Relaxed structures from a DFT study of F on Si's site in Si (Fd-3m)

They can include metastable forms and reference structures, such as a clean host or a free molecule. Learned potentials proposed many of the starting structures, and made any amorphous part.

A periodic cell (FSi53, charge -1), relaxed in HSE06 with forces of up to 0.12 eV/Å left:
54
Lattice="8.1665 -8.1665 0 8.1665 0 8.1665 0 -8.1665 8.1665" pbc="T T T"
F 9.14 -7.747 1.811
Si 4.705 -3.338 2.034
Si 7.328 -5.998 2.147
Si 2.083 -0.715 2.263
Si 6.089 -7.509 3.398
Si 3.391 -4.761 3.387
Si 8.832 -10.288 3.466
Si 7.477 -8.851 4.754
Si 4.74 -6.116 4.755
Si 10.21 -6.116 4.75
Si 2.041 -3.453 4.801
Si 7.481 -3.372 4.761
Si 4.822 -0.68 4.809
Si 8.844 -12.986 6.136
Si 6.088 -10.199 6.106
Si 11.586 -10.225 6.128
Si 8.842 -7.481 6.108
Si 3.332 -7.448 6.111
Si 6.112 -4.749 6.11
Si 7.478 -11.563 7.442
Si 4.725 -8.81 7.443
Si 12.915 -6.106 7.441
Si 10.174 -3.355 7.45
Si 10.209 -8.847 7.459
Si 1.793 -6.359 7.513
Si 7.479 -6.114 7.458
Si 4.767 -3.409 7.514
Si 7.706 -0.41 7.532
Si 11.456 -13.042 8.706
Si 14.392 -10.096 8.709
Si 6.07 -12.877 8.815
Si 8.834 -10.209 8.821
Si 3.327 -10.125 8.832
Si 6.106 -7.477 8.821
Si 11.566 -7.471 8.82
Si 8.838 -4.74 8.822
Si 10.213 -11.602 10.124
Si 12.953 -8.854 10.129
Si 4.719 -6.111 10.144
Si 7.472 -3.352 10.144
Si 7.478 -8.835 10.171
Si 10.197 -6.111 10.171
Si 8.861 -12.911 11.549
Si 14.266 -12.902 11.493
Si 11.561 -10.208 11.487
Si 8.835 -7.472 11.541
Si 11.659 -15.638 11.639
Si 6.128 -10.193 11.556
Si 12.913 -11.551 12.869
Si 10.218 -8.848 12.866
Si 7.458 -6.088 12.867
Si 14.347 -15.632 14.305
Si 11.551 -12.888 14.269
Si 8.821 -10.116 14.293

A periodic cell (FSi53, charge -2, net moment 1 μB), relaxed in HSE06 with forces of up to 0.53 eV/Å left:
54
Lattice="8.1665 -8.1665 0 8.1665 0 8.1665 0 -8.1665 8.1665" pbc="T T T"
F 9.184 -7.795 1.836
Si 7.397 -6.044 1.979
Si 4.689 -3.325 2.03
Si 2.131 -0.767 2.29
Si 6.121 -7.459 3.346
Si 3.394 -4.759 3.405
Si 8.835 -10.309 3.478
Si 7.476 -8.831 4.723
Si 10.195 -6.115 4.723
Si 4.751 -6.143 4.751
Si 2.03 -3.47 4.833
Si 7.504 -3.388 4.755
Si 4.837 -0.671 4.841
Si 6.09 -10.178 6.09
Si 11.59 -10.232 6.142
Si 8.84 -7.479 6.106
Si 3.307 -7.408 6.126
Si 6.096 -4.737 6.105
Si 8.847 -13.005 6.171
Si 7.46 -11.56 7.433
Si 4.714 -8.794 7.425
Si 12.919 -6.092 7.433
Si 10.159 -3.349 7.43
Si 10.208 -8.845 7.462
Si 7.468 -6.106 7.451
Si 4.764 -3.411 7.541
Si 1.747 -6.384 7.586
Si 7.744 -0.378 7.599
Si 11.441 -13.047 8.684
Si 14.401 -10.083 8.682
Si 6.047 -12.851 8.826
Si 8.826 -10.211 8.819
Si 3.326 -10.126 8.815
Si 6.103 -7.479 8.82
Si 11.571 -7.462 8.818
Si 8.84 -4.74 8.82
Si 10.213 -11.609 10.121
Si 12.971 -8.848 10.122
Si 4.71 -6.105 10.135
Si 7.464 -3.346 10.133
Si 7.473 -8.837 10.182
Si 10.198 -6.109 10.182
Si 8.822 -12.93 11.51
Si 14.268 -12.906 11.491
Si 11.558 -10.194 11.476
Si 6.122 -10.198 11.573
Si 8.834 -7.472 11.558
Si 11.677 -15.645 11.651
Si 12.909 -11.545 12.862
Si 10.217 -8.85 12.889
Si 7.453 -6.088 12.888
Si 14.37 -15.645 14.342
Si 11.538 -12.891 14.255
Si 8.778 -10.106 14.301

A periodic cell (FSi53, charge -3), relaxed in HSE06 with forces of up to 0.59 eV/Å left:
54
Lattice="8.1665 -8.1665 0 8.1665 0 8.1665 0 -8.1665 8.1665" pbc="T T T"
Si 7.529 -6.13 1.719
F 9.246 -7.883 1.851
Si 4.666 -3.304 2.056
Si 2.193 -0.84 2.325
Si 6.186 -7.376 3.268
Si 3.393 -4.765 3.432
Si 8.846 -10.339 3.511
Si 7.471 -8.807 4.681
Si 4.773 -6.168 4.744
Si 10.177 -6.109 4.685
Si 7.519 -3.416 4.742
Si 2.023 -3.501 4.886
Si 4.855 -0.664 4.884
Si 6.091 -10.155 6.067
Si 8.839 -7.476 6.09
Si 3.289 -7.386 6.147
Si 6.084 -4.731 6.106
Si 8.808 -13.015 6.218
Si 11.59 -10.234 6.17
Si 7.417 -11.544 7.444
Si 4.711 -8.783 7.413
Si 7.466 -6.105 7.445
Si 12.92 -6.052 7.446
Si 10.153 -3.355 7.416
Si 10.198 -8.833 7.469
Si 4.766 -3.413 7.574
Si 7.8 -0.322 7.621
Si 1.629 -6.44 7.659
Si 11.398 -13.062 8.674
Si 14.426 -10.049 8.672
Si 8.818 -10.212 8.821
Si 3.335 -10.139 8.802
Si 6.098 -7.476 8.822
Si 11.58 -7.453 8.818
Si 8.839 -4.74 8.821
Si 6.029 -12.825 8.882
Si 10.2 -11.613 10.133
Si 12.996 -8.821 10.127
Si 4.693 -6.104 10.131
Si 7.469 -3.336 10.132
Si 7.468 -8.834 10.188
Si 10.2 -6.106 10.187
Si 8.762 -12.972 11.448
Si 14.257 -12.897 11.483
Si 11.555 -10.173 11.457
Si 6.124 -10.194 11.597
Si 8.829 -7.465 11.568
Si 11.696 -15.659 11.671
Si 12.898 -11.528 12.85
Si 10.219 -8.845 12.898
Si 7.438 -6.076 12.892
Si 11.528 -12.895 14.233
Si 8.766 -10.115 14.293
Si 14.375 -15.621 14.378

A periodic cell (FSi53, charge -1, net moment 2 μB), relaxed in HSE06 with forces of up to 0.56 eV/Å left:
54
Lattice="8.1665 -8.1665 0 8.1665 0 8.1665 0 -8.1665 8.1665" pbc="T T T"
F 9.196 -7.827 1.753
Si 7.385 -6.015 2.019
Si 4.697 -3.335 2.041
Si 2.136 -0.776 2.282
Si 6.118 -7.466 3.371
Si 3.392 -4.764 3.407
Si 8.839 -10.305 3.496
Si 7.48 -8.832 4.739
Si 10.198 -6.117 4.739
Si 4.742 -6.138 4.762
Si 2.04 -3.474 4.84
Si 7.497 -3.383 4.761
Si 4.834 -0.68 4.839
Si 8.797 -12.99 6.148
Si 6.089 -10.178 6.094
Si 11.586 -10.225 6.149
Si 3.31 -7.456 6.113
Si 8.839 -7.476 6.116
Si 6.099 -4.74 6.111
Si 7.45 -11.55 7.444
Si 4.717 -8.808 7.44
Si 12.916 -6.086 7.444
Si 10.171 -3.357 7.44
Si 10.206 -8.841 7.468
Si 1.758 -6.348 7.521
Si 7.468 -6.106 7.459
Si 4.767 -3.405 7.533
Si 7.716 -0.402 7.514
Si 11.447 -13.038 8.731
Si 14.402 -10.083 8.728
Si 6.049 -12.852 8.829
Si 8.824 -10.206 8.819
Si 3.338 -10.144 8.824
Si 6.101 -7.478 8.82
Si 11.57 -7.46 8.819
Si 8.84 -4.74 8.82
Si 10.2 -11.598 10.134
Si 12.968 -8.831 10.133
Si 7.481 -3.349 10.15
Si 7.468 -8.838 10.178
Si 4.713 -6.118 10.151
Si 10.201 -6.105 10.178
Si 8.837 -12.92 11.536
Si 14.257 -12.894 11.486
Si 11.573 -10.204 11.472
Si 8.833 -7.471 11.538
Si 6.125 -10.197 11.573
Si 11.667 -15.647 11.66
Si 12.911 -11.545 12.872
Si 10.22 -8.855 12.854
Si 7.446 -6.085 12.852
Si 14.352 -15.606 14.313
Si 11.543 -12.892 14.26
Si 8.822 -10.122 14.275

A periodic cell (FSi53, charge -1), relaxed in HSE06 with forces of up to 0.21 eV/Å left:
54
Lattice="8.1665 -8.1665 0 8.1665 0 8.1665 0 -8.1665 8.1665" pbc="T T T"
F 9.167 -7.797 1.752
Si 4.707 -3.342 2.041
Si 7.337 -6.005 2.127
Si 2.103 -0.74 2.272
Si 6.09 -7.495 3.397
Si 3.392 -4.762 3.4
Si 8.834 -10.291 3.476
Si 10.205 -6.114 4.748
Si 7.476 -8.843 4.752
Si 4.739 -6.119 4.766
Si 2.04 -3.455 4.813
Si 7.485 -3.371 4.769
Si 4.821 -0.679 4.818
Si 8.832 -12.985 6.136
Si 6.089 -10.194 6.106
Si 11.59 -10.23 6.138
Si 3.326 -7.452 6.109
Si 8.843 -7.479 6.113
Si 6.108 -4.744 6.115
Si 7.473 -11.562 7.444
Si 4.721 -8.809 7.442
Si 12.916 -6.1 7.441
Si 10.175 -3.355 7.449
Si 10.211 -8.847 7.462
Si 1.768 -6.379 7.497
Si 7.474 -6.111 7.459
Si 4.768 -3.411 7.528
Si 7.723 -0.392 7.509
Si 11.44 -13.057 8.71
Si 14.406 -10.082 8.713
Si 6.065 -12.871 8.822
Si 8.828 -10.203 8.822
Si 3.337 -10.136 8.837
Si 6.104 -7.48 8.821
Si 11.566 -7.465 8.821
Si 8.841 -4.741 8.822
Si 10.207 -11.603 10.121
Si 12.96 -8.845 10.128
Si 4.715 -6.116 10.144
Si 7.478 -3.348 10.144
Si 7.473 -8.833 10.181
Si 10.197 -6.109 10.18
Si 8.852 -12.909 11.547
Si 14.257 -12.893 11.484
Si 11.564 -10.208 11.471
Si 8.832 -7.469 11.549
Si 11.658 -15.64 11.644
Si 6.126 -10.194 11.567
Si 12.909 -11.543 12.869
Si 10.226 -8.851 12.857
Si 7.448 -6.077 12.86
Si 14.346 -15.62 14.301
Si 11.55 -12.887 14.268
Si 8.832 -10.113 14.288

A periodic cell (FSi53, charge +1), relaxed in DD-RSH-CAM:
54
Lattice="8.1665 -8.1665 0 8.1665 0 8.1665 0 -8.1665 8.1665" pbc="T T T"
Si 4.756 -3.411 2.047
Si 7.378 -6.085 2.153
Si 2.081 -0.785 2.15
Si 8.798 -10.24 3.426
Si 6.09 -7.534 3.428
Si 3.39 -4.777 3.392
Si 7.46 -8.872 4.789
Si 4.753 -6.119 4.756
Si 10.192 -6.14 4.775
Si 2.049 -3.411 4.754
Si 7.463 -3.407 4.754
Si 4.759 -0.7 4.753
Si 8.839 -12.927 6.103
Si 6.1 -10.234 6.148
Si 11.561 -10.211 6.123
Si 3.406 -7.496 6.105
Si 8.83 -7.504 6.129
Si 6.119 -4.771 6.125
Si 2.093 -6.074 7.41
Si 7.317 -0.849 7.367
Si 7.487 -11.584 7.48
Si 10.195 -8.86 7.478
Si 4.75 -8.847 7.481
Si 7.472 -6.138 7.477
Si 12.906 -6.143 7.49
Si 4.747 -3.417 7.468
Si 10.191 -3.428 7.49
F 9.319 -15.17 8.329
Si 6.129 -12.961 8.824
Si 11.57 -12.932 8.849
Si 3.372 -10.204 8.823
Si 8.835 -10.217 8.844
Si 6.116 -7.498 8.843
Si 11.549 -7.505 8.85
Si 8.827 -4.784 8.849
Si 14.249 -10.25 8.893
Si 10.195 -11.578 10.19
Si 7.479 -8.853 10.195
Si 12.89 -8.865 10.214
Si 4.756 -6.14 10.192
Si 10.196 -6.136 10.197
Si 7.468 -3.442 10.214
Si 11.551 -15.64 11.565
Si 14.262 -12.953 11.581
Si 8.86 -12.947 11.565
Si 6.124 -10.209 11.559
Si 11.547 -10.239 11.581
Si 8.837 -7.496 11.559
Si 12.915 -11.585 12.937
Si 10.202 -8.845 12.912
Si 7.489 -6.133 12.912
Si 14.284 -15.63 14.289
Si 11.556 -12.945 14.299
Si 8.872 -10.215 14.29

A periodic cell (FSi53, net moment 1 μB), relaxed in DD-RSH-CAM with forces of up to 0.37 eV/Å left:
54
Lattice="8.1665 -8.1665 0 8.1665 0 8.1665 0 -8.1665 8.1665" pbc="T T T"
Si 7.415 -6.068 2.023
Si 4.744 -3.381 2.048
Si 2.105 -0.738 2.15
Si 8.835 -10.232 3.435
Si 6.119 -7.479 3.376
Si 3.39 -4.762 3.402
Si 7.476 -8.829 4.747
Si 10.19 -6.113 4.744
Si 4.752 -6.111 4.759
Si 2.041 -3.41 4.774
Si 7.475 -3.388 4.76
Si 4.772 -0.682 4.773
Si 8.811 -12.915 6.119
Si 6.097 -10.179 6.109
Si 11.562 -10.203 6.135
Si 3.364 -7.468 6.13
Si 8.837 -7.475 6.118
Si 6.115 -4.753 6.127
Si 2.03 -6.065 7.433
Si 7.463 -11.532 7.465
Si 4.744 -8.821 7.475
Si 10.196 -8.834 7.475
Si 7.479 -6.114 7.474
Si 12.893 -6.1 7.463
Si 4.756 -3.394 7.488
Si 10.181 -3.378 7.475
Si 7.434 -0.642 7.458
Si 6.093 -12.9 8.814
Si 11.547 -12.929 8.824
Si 3.388 -10.193 8.836
Si 8.832 -10.192 8.842
Si 14.29 -10.182 8.825
Si 6.11 -7.468 8.843
Si 11.553 -7.47 8.842
Si 8.831 -4.747 8.844
F 9.287 -16.068 9.504
Si 10.201 -11.556 10.183
Si 7.472 -8.829 10.194
Si 12.918 -8.836 10.185
Si 4.744 -6.112 10.193
Si 10.192 -6.109 10.194
Si 7.474 -3.38 10.192
Si 8.841 -12.934 11.528
Si 11.596 -15.64 11.604
Si 14.269 -12.907 11.554
Si 6.125 -10.195 11.567
Si 11.55 -10.19 11.556
Si 8.83 -7.469 11.561
Si 12.909 -11.548 12.91
Si 10.193 -8.827 12.914
Si 7.464 -6.105 12.906
Si 14.275 -15.62 14.287
Si 11.537 -12.901 14.274
Si 8.831 -10.153 14.308

A periodic cell (FSi53, charge -1), relaxed in DD-RSH-CAM with forces of up to 0.23 eV/Å left:
54
Lattice="8.1665 -8.1665 0 8.1665 0 8.1665 0 -8.1665 8.1665" pbc="T T T"
F 9.151 -7.759 1.818
Si 4.699 -3.333 2.038
Si 7.335 -6.005 2.139
Si 2.067 -0.698 2.263
Si 6.09 -7.511 3.396
Si 3.391 -4.763 3.387
Si 8.831 -10.29 3.468
Si 7.474 -8.853 4.755
Si 4.74 -6.116 4.756
Si 10.213 -6.113 4.751
Si 2.042 -3.455 4.803
Si 7.481 -3.373 4.762
Si 4.824 -0.683 4.811
Si 8.841 -12.986 6.139
Si 6.085 -10.2 6.107
Si 11.588 -10.228 6.13
Si 8.843 -7.481 6.106
Si 3.33 -7.448 6.112
Si 6.113 -4.751 6.11
Si 7.476 -11.562 7.443
Si 4.723 -8.81 7.444
Si 12.915 -6.105 7.441
Si 10.209 -8.847 7.457
Si 1.777 -6.373 7.518
Si 7.479 -6.115 7.458
Si 4.768 -3.411 7.516
Si 10.174 -3.353 7.451
Si 7.719 -0.396 7.537
Si 11.45 -13.049 8.699
Si 14.399 -10.092 8.701
Si 6.067 -12.874 8.818
Si 8.835 -10.209 8.821
Si 3.319 -10.118 8.836
Si 6.105 -7.477 8.822
Si 11.568 -7.472 8.82
Si 8.838 -4.739 8.822
Si 10.216 -11.605 10.121
Si 12.957 -8.856 10.125
Si 4.717 -6.109 10.142
Si 7.471 -3.35 10.142
Si 7.478 -8.835 10.17
Si 10.197 -6.112 10.17
Si 8.864 -12.913 11.547
Si 14.266 -12.902 11.491
Si 11.562 -10.208 11.483
Si 8.836 -7.473 11.541
Si 11.661 -15.637 11.641
Si 6.13 -10.193 11.556
Si 12.912 -11.55 12.866
Si 10.22 -8.848 12.865
Si 7.458 -6.088 12.865
Si 14.348 -15.63 14.306
Si 11.553 -12.884 14.271
Si 8.822 -10.116 14.293

A periodic cell (FSi53, charge -2, net moment 1 μB), relaxed in DD-RSH-CAM:
54
Lattice="8.1665 -8.1665 0 8.1665 0 8.1665 0 -8.1665 8.1665" pbc="T T T"
F 9.207 -7.821 1.838
Si 7.413 -6.061 1.946
Si 4.685 -3.321 2.041
Si 2.121 -0.756 2.289
Si 6.126 -7.458 3.337
Si 3.394 -4.764 3.407
Si 8.836 -10.315 3.483
Si 7.473 -8.833 4.716
Si 4.755 -6.144 4.749
Si 10.197 -6.112 4.716
Si 2.033 -3.474 4.837
Si 7.505 -3.392 4.752
Si 4.84 -0.675 4.843
Si 6.086 -10.174 6.087
Si 11.593 -10.235 6.144
Si 8.842 -7.48 6.097
Si 3.308 -7.411 6.131
Si 6.097 -4.739 6.102
Si 8.838 -13 6.177
Si 7.454 -11.551 7.435
Si 4.715 -8.794 7.43
Si 7.471 -6.109 7.444
Si 12.911 -6.085 7.434
Si 10.159 -3.35 7.435
Si 10.207 -8.844 7.457
Si 4.768 -3.415 7.544
Si 1.728 -6.394 7.598
Si 7.749 -0.363 7.606
Si 11.436 -13.052 8.688
Si 14.406 -10.08 8.686
Si 6.04 -12.844 8.828
Si 8.826 -10.207 8.82
Si 3.324 -10.125 8.821
Si 6.106 -7.478 8.821
Si 11.569 -7.462 8.818
Si 8.838 -4.744 8.82
Si 10.212 -11.604 10.121
Si 12.967 -8.846 10.121
Si 4.714 -6.107 10.138
Si 7.468 -3.349 10.136
Si 7.475 -8.833 10.183
Si 10.196 -6.11 10.182
Si 8.823 -12.935 11.499
Si 14.264 -12.901 11.493
Si 11.557 -10.193 11.475
Si 6.128 -10.197 11.575
Si 8.833 -7.47 11.562
Si 11.683 -15.646 11.654
Si 12.905 -11.54 12.861
Si 10.217 -8.848 12.888
Si 7.45 -6.085 12.887
Si 14.362 -15.637 14.345
Si 11.534 -12.887 14.251
Si 8.784 -10.107 14.303

A periodic cell (FSi53, charge -3), relaxed in DD-RSH-CAM:
54
Lattice="8.1665 -8.1665 0 8.1665 0 8.1665 0 -8.1665 8.1665" pbc="T T T"
Si 7.533 -6.134 1.713
F 9.256 -7.902 1.845
Si 4.663 -3.301 2.059
Si 2.17 -0.818 2.317
Si 6.19 -7.384 3.265
Si 3.392 -4.765 3.432
Si 8.843 -10.338 3.511
Si 7.472 -8.807 4.686
Si 4.777 -6.168 4.738
Si 10.178 -6.109 4.69
Si 7.518 -3.419 4.736
Si 2.023 -3.499 4.884
Si 4.852 -0.665 4.882
Si 6.089 -10.154 6.068
Si 8.84 -7.476 6.093
Si 3.295 -7.387 6.148
Si 6.085 -4.731 6.105
Si 8.805 -13.011 6.217
Si 11.59 -10.235 6.17
Si 7.418 -11.54 7.445
Si 4.711 -8.787 7.417
Si 7.465 -6.105 7.443
Si 12.916 -6.052 7.448
Si 10.155 -3.354 7.419
Si 10.199 -8.833 7.468
Si 4.767 -3.413 7.575
Si 7.799 -0.323 7.619
Si 1.634 -6.437 7.655
Si 11.401 -13.065 8.68
Si 14.43 -10.051 8.679
Si 8.816 -10.205 8.822
Si 3.328 -10.133 8.81
Si 6.102 -7.478 8.82
Si 11.574 -7.45 8.819
Si 8.841 -4.743 8.818
Si 6.026 -12.822 8.882
Si 10.198 -11.607 10.128
Si 12.99 -8.82 10.123
Si 4.7 -6.11 10.132
Si 7.474 -3.343 10.134
Si 7.467 -8.831 10.191
Si 10.198 -6.104 10.189
Si 8.769 -12.975 11.446
Si 14.255 -12.896 11.485
Si 11.557 -10.176 11.459
Si 6.123 -10.193 11.597
Si 8.832 -7.467 11.568
Si 11.693 -15.656 11.671
Si 12.898 -11.528 12.854
Si 10.22 -8.846 12.898
Si 7.44 -6.079 12.889
Si 11.527 -12.893 14.235
Si 8.766 -10.12 14.294
Si 14.37 -15.618 14.378

A periodic cell (FSi53, charge -1, net moment 2 μB), relaxed in DD-RSH-CAM with forces of up to 0.15 eV/Å left:
54
Lattice="8.1665 -8.1665 0 8.1665 0 8.1665 0 -8.1665 8.1665" pbc="T T T"
F 9.238 -7.873 1.724
Si 7.415 -6.044 1.961
Si 4.697 -3.337 2.056
Si 2.132 -0.773 2.276
Si 6.131 -7.461 3.352
Si 3.39 -4.769 3.414
Si 8.842 -10.309 3.499
Si 7.479 -8.831 4.731
Si 10.197 -6.116 4.73
Si 4.752 -6.138 4.757
Si 2.043 -3.474 4.847
Si 7.498 -3.393 4.755
Si 4.834 -0.684 4.845
Si 6.083 -10.171 6.088
Si 3.314 -7.454 6.116
Si 8.839 -7.476 6.109
Si 6.099 -4.74 6.109
Si 8.788 -12.981 6.154
Si 11.587 -10.227 6.155
Si 7.439 -11.54 7.443
Si 4.716 -8.808 7.444
Si 12.905 -6.076 7.442
Si 10.171 -3.356 7.443
Si 10.203 -8.839 7.465
Si 1.76 -6.332 7.533
Si 7.469 -6.107 7.454
Si 4.771 -3.407 7.538
Si 7.703 -0.4 7.527
Si 11.45 -13.035 8.741
Si 14.401 -10.085 8.738
Si 6.043 -12.846 8.831
Si 3.344 -10.15 8.832
Si 8.822 -10.202 8.82
Si 6.102 -7.476 8.821
Si 11.566 -7.458 8.819
Si 8.837 -4.741 8.821
Si 10.198 -11.591 10.135
Si 12.962 -8.827 10.135
Si 7.467 -8.834 10.181
Si 4.717 -6.121 10.158
Si 10.197 -6.104 10.18
Si 7.484 -3.353 10.157
Si 8.834 -12.931 11.517
Si 14.255 -12.891 11.493
Si 11.567 -10.197 11.474
Si 8.831 -7.468 11.545
Si 6.13 -10.195 11.578
Si 11.67 -15.651 11.663
Si 12.904 -11.538 12.869
Si 10.215 -8.85 12.861
Si 7.444 -6.084 12.858
Si 14.342 -15.6 14.32
Si 11.535 -12.887 14.253
Si 8.82 -10.125 14.278

A periodic cell (FSi53, charge -1), relaxed in DD-RSH-CAM with forces of up to 0.15 eV/Å left:
54
Lattice="8.1665 -8.1665 0 8.1665 0 8.1665 0 -8.1665 8.1665" pbc="T T T"
F 9.191 -7.823 1.728
Si 4.714 -3.349 2.039
Si 7.335 -6.018 2.131
Si 2.092 -0.728 2.269
Si 6.087 -7.503 3.398
Si 3.396 -4.763 3.399
Si 8.831 -10.287 3.471
Si 7.476 -8.844 4.756
Si 4.739 -6.118 4.77
Si 10.204 -6.113 4.75
Si 2.039 -3.45 4.804
Si 7.486 -3.37 4.774
Si 4.817 -0.679 4.81
Si 8.842 -12.982 6.133
Si 6.088 -10.194 6.11
Si 11.592 -10.231 6.133
Si 8.844 -7.48 6.116
Si 3.323 -7.443 6.119
Si 6.111 -4.746 6.117
Si 7.48 -11.56 7.441
Si 4.719 -8.807 7.444
Si 12.911 -6.104 7.436
Si 10.214 -8.85 7.461
Si 1.769 -6.372 7.505
Si 7.476 -6.112 7.462
Si 4.767 -3.411 7.526
Si 10.173 -3.351 7.453
Si 7.709 -0.387 7.522
Si 11.442 -13.056 8.702
Si 14.402 -10.086 8.706
Si 6.071 -12.879 8.809
Si 8.828 -10.198 8.823
Si 3.339 -10.136 8.843
Si 6.106 -7.481 8.823
Si 11.563 -7.464 8.822
Si 8.842 -4.742 8.825
Si 10.211 -11.602 10.116
Si 12.957 -8.85 10.124
Si 4.715 -6.113 10.141
Si 7.475 -3.347 10.141
Si 7.474 -8.832 10.185
Si 10.196 -6.109 10.184
Si 8.858 -12.913 11.541
Si 14.256 -12.891 11.485
Si 11.559 -10.205 11.474
Si 11.655 -15.637 11.639
Si 6.128 -10.198 11.567
Si 8.832 -7.468 11.556
Si 12.907 -11.541 12.87
Si 10.227 -8.848 12.866
Si 7.447 -6.073 12.864
Si 14.342 -15.626 14.297
Si 11.546 -12.883 14.269
Si 8.828 -10.103 14.301

A periodic cell (FSi53, net moment 1 μB), relaxed in HSE06 with forces of up to 0.26 eV/Å left:
54
Lattice="8.1665 -8.1665 0 8.1665 0 8.1665 0 -8.1665 8.1665" pbc="T T T"
Si 4.763 -3.413 2.049
Si 7.408 -6.131 2.143
Si 2.013 -0.718 2.113
Si 8.814 -10.224 3.43
Si 3.389 -4.772 3.407
Si 6.076 -7.522 3.451
Si 7.459 -8.868 4.798
Si 4.737 -6.116 4.791
Si 10.197 -6.142 4.777
Si 2.048 -3.393 4.761
Si 7.475 -3.408 4.768
Si 4.755 -0.673 4.769
Si 8.84 -12.902 6.1
Si 11.565 -10.201 6.138
Si 3.387 -7.505 6.138
Si 8.828 -7.495 6.144
Si 6.118 -4.763 6.144
Si 6.093 -10.23 6.158
Si 2.118 -6.008 7.409
Si 7.479 -11.582 7.496
Si 4.741 -8.855 7.508
Si 10.194 -8.853 7.495
Si 12.914 -6.15 7.487
Si 7.47 -6.133 7.499
Si 4.765 -3.389 7.49
Si 10.184 -3.407 7.501
Si 7.411 -0.751 7.474
F 9.273 -14.991 8.409
Si 6.136 -12.984 8.843
Si 11.597 -12.899 8.859
Si 3.351 -10.193 8.868
Si 8.837 -10.218 8.861
Si 14.269 -10.221 8.876
Si 6.108 -7.494 8.866
Si 11.551 -7.495 8.867
Si 8.829 -4.773 8.867
Si 10.194 -11.582 10.213
Si 7.475 -8.855 10.213
Si 12.896 -8.866 10.224
Si 4.745 -6.133 10.215
Si 10.188 -6.136 10.219
Si 7.465 -3.416 10.222
Si 11.545 -15.665 11.575
Si 8.844 -12.958 11.58
Si 14.271 -12.945 11.59
Si 6.115 -10.208 11.584
Si 11.545 -10.23 11.598
Si 8.827 -7.494 11.587
Si 12.909 -11.59 12.95
Si 10.183 -8.858 12.94
Si 7.471 -6.133 12.944
Si 14.289 -15.676 14.312
Si 11.546 -12.944 14.319
Si 8.824 -10.21 14.318

A periodic cell (FSi53, net moment 1 μB), relaxed in r2SCAN with forces of up to 0.44 eV/Å left:
54
Lattice="8.1665 -8.1665 0 8.1665 0 8.1665 0 -8.1665 8.1665" pbc="T T T"
Si 7.405 -6.054 2.034
Si 4.744 -3.382 2.051
Si 2.112 -0.745 2.152
Si 8.836 -10.234 3.433
Si 6.121 -7.48 3.374
Si 3.39 -4.759 3.408
Si 7.476 -8.831 4.746
Si 10.193 -6.117 4.744
Si 4.754 -6.118 4.756
Si 2.037 -3.41 4.78
Si 7.479 -3.385 4.757
Si 4.773 -0.678 4.783
Si 8.811 -12.919 6.122
Si 6.097 -10.177 6.11
Si 11.569 -10.21 6.136
Si 3.366 -7.473 6.122
Si 8.831 -7.47 6.116
Si 6.113 -4.75 6.116
Si 2.058 -6.048 7.424
Si 7.42 -0.67 7.445
Si 7.457 -11.538 7.463
Si 4.741 -8.82 7.475
Si 10.196 -8.834 7.466
Si 7.472 -6.109 7.475
Si 12.892 -6.092 7.459
Si 4.763 -3.397 7.494
Si 10.184 -3.376 7.478
Si 6.088 -12.897 8.817
Si 11.549 -12.919 8.838
Si 3.393 -10.195 8.839
Si 8.829 -10.191 8.83
Si 14.283 -10.181 8.839
Si 6.114 -7.474 8.842
Si 11.552 -7.467 8.832
Si 8.834 -4.749 8.843
F 9.292 -16.073 9.498
Si 10.191 -11.55 10.186
Si 7.475 -8.834 10.198
Si 12.909 -8.831 10.189
Si 4.749 -6.114 10.191
Si 10.196 -6.11 10.197
Si 7.475 -3.383 10.192
Si 8.842 -12.933 11.534
Si 11.601 -15.643 11.602
Si 14.267 -12.906 11.551
Si 6.12 -10.193 11.572
Si 11.548 -10.191 11.554
Si 8.826 -7.463 11.561
Si 12.909 -11.546 12.912
Si 10.191 -8.827 12.907
Si 7.459 -6.1 12.908
Si 14.278 -15.617 14.292
Si 11.533 -12.898 14.272
Si 8.839 -10.159 14.3

A periodic cell (FSi53, net moment 1 μB), relaxed in DD-RSH-CAM with forces of up to 0.44 eV/Å left:
54
Lattice="8.1665 -8.1665 0 8.1665 0 8.1665 0 -8.1665 8.1665" pbc="T T T"
Si 4.758 -3.407 2.031
Si 7.449 -6.163 2.123
Si 1.982 -0.688 2.104
Si 8.803 -10.224 3.414
Si 6.1 -7.54 3.421
Si 3.396 -4.772 3.391
Si 4.769 -6.12 4.743
Si 2.047 -3.394 4.737
Si 7.456 -8.881 4.796
Si 10.196 -6.141 4.777
Si 7.477 -3.4 4.776
Si 4.763 -0.689 4.768
Si 8.843 -12.901 6.086
Si 11.562 -10.216 6.133
Si 3.424 -7.488 6.094
Si 8.828 -7.504 6.137
Si 6.117 -4.772 6.134
Si 6.091 -10.239 6.159
Si 2.123 -6.034 7.368
Si 7.483 -11.59 7.486
Si 4.737 -8.852 7.49
Si 10.191 -8.865 7.488
Si 12.918 -6.15 7.489
Si 7.469 -6.141 7.49
Si 4.741 -3.425 7.49
Si 10.187 -3.413 7.497
Si 7.402 -0.761 7.492
F 9.303 -15.16 8.211
Si 6.157 -12.996 8.841
Si 11.564 -12.937 8.865
Si 3.333 -10.171 8.853
Si 8.832 -10.226 8.859
Si 14.25 -10.25 8.867
Si 6.105 -7.5 8.859
Si 11.552 -7.506 8.858
Si 8.828 -4.781 8.86
Si 10.184 -11.592 10.213
Si 7.474 -8.857 10.208
Si 12.893 -8.881 10.215
Si 4.737 -6.153 10.217
Si 10.195 -6.14 10.207
Si 7.456 -3.435 10.216
Si 11.539 -15.678 11.588
Si 8.835 -12.96 11.585
Si 14.267 -12.964 11.592
Si 6.116 -10.22 11.575
Si 11.536 -10.235 11.597
Si 8.834 -7.497 11.578
Si 12.908 -11.595 12.942
Si 10.183 -8.857 12.942
Si 7.473 -6.151 12.944
Si 14.283 -15.688 14.319
Si 11.55 -12.948 14.319
Si 8.824 -10.21 14.328
